Calculated properties

Crystal & Space group & Case & Functional & Volume [Å³/atom] & experimental value \\
\hline
S7 Se1 Sn2 Ti2 & P3m1 & - & LDA & 20.1 & - \\
F5 K2 Na3 & I4/mmm & - & PBEsol & 15.3 & - \\
Al3 As2 Ga1 Sb2 & Amm2 & - & r²SCAN+D3(BJ) & 25.6 & - \\
hexagonal cadmium selenide & - & biaxially strained by -0.8% in the (11$\bar{2}$0) plane & PBE+D3(BJ) & 28.7 & unstrained CdSe (P63mc): volume 28.05 Å³/atom (diffraction) \\
Hg3 Se3 Sn1 Te1 & P4mm & - & LDA & 24.2 & - \\
cubic BZO & Pm$\bar{3}$m & under uniaxial strain of -0.8% in the [111] direction & PET-OMAD-S (machine-learned potential) & 14.6 & unstrained BaZrO3 (Pm-3m): volume 14.73 Å³/atom (diffraction) \\
PtPd2NiGe4 & Pm & -4.5% biaxial strain in the (001) plane & PBE & 15.4 & - \\
Mg1 O2 Zn1 & P3m1 & - & PET-OMAD-S+D3(BJ) (machine-learned potential) & 11.6 & - \\
PbSnPF & Amm2 & - & rev-vdW-DF2 & 23.2 & - \\
HgZnSeTe & R3m & - & Stillinger-Weber (force field) & 28.2 & - \\
SiC (silicon carbide) & Pmma & - & GFN1-xTB (tight binding) & 11.6 & SiC (R3m): volume 10.35 Å³/atom (diffraction) \\
Al4 As4 Bi1 In2 P1 & P3m1 & 6 GPa & r2SCAN & 23.5 & - \\